DFT results

According to r2SCAN+D4, CO2 (Pa-3) has a mean atomic volume of 13.4 Å³/atom. In experiments on CO2 (Pa-3), the volume is 14.82 Å³/atom (150 K, diffraction).

According to PET-OMat-S (machine-learned potential), MgNiGa (I4mm) (fixed MgPdGa cell) has a C44 of 43.38 GPa and a VRH Poisson's ratio of 0.271.

According to OFR2, BaCaO2 (P4/mmm) has a ΔE_f of -2.66 eV atom⁻¹.

According to DFT-HSE06, Li2MnSnSe4 (I-4) ((110)-plane biaxial strain: +1.5%) has a net magnetic moment μ of 0.00 μB per atom.

According to AK13, ordered Mg0.25Cd0.5Zn0.25Te (R3m) (-2.25% biaxial strain in (0001), no Poisson relaxation) has a calculated E_g of 1.97 eV.

At the DFT-HSE06 level, H2Ca2O3 (P-3m1) (-0.8% uniaxial strain along [11-20]) (remark: doubtful) shows an orientationally averaged effective hole mass (harmonic average) of 1.600 m0.

At the evGW0@r2SCAN level, Mg2SnS4 (I-42m) shows a calculated minimum direct band gap of 4.585 eV. In experiments on Mg2SnS4 (orthorhombic, Pnma), the band gap is 2.05 eV (approximate).

According to vdW-DF3-opt2, Cs2YBiS4 (P2/m) has a mean atomic volume of 29.3 Å³/atom.

At the DFT-HSE06 level, CoAu2Cu3Sn6 (P3m1) shows a density of states within about 0.4 eV of the Fermi energy of 0.314 states/eV per atom.

According to rev-vdW-DF2, TiMo2TaTe8 (Pmm2) has a ΔE_f of -0.33 eV atom⁻¹.

At the WC level, La2NiPtO6 (C2/m) (moments aligned ↑↑↓) shows a calculated E_g of 0.67 eV.

According to TPSS, BeCd5Te6 (P3m1) ((11-20)-plane biaxial strain: +1.2%) has a calculated minimum direct band gap of 0.921 eV.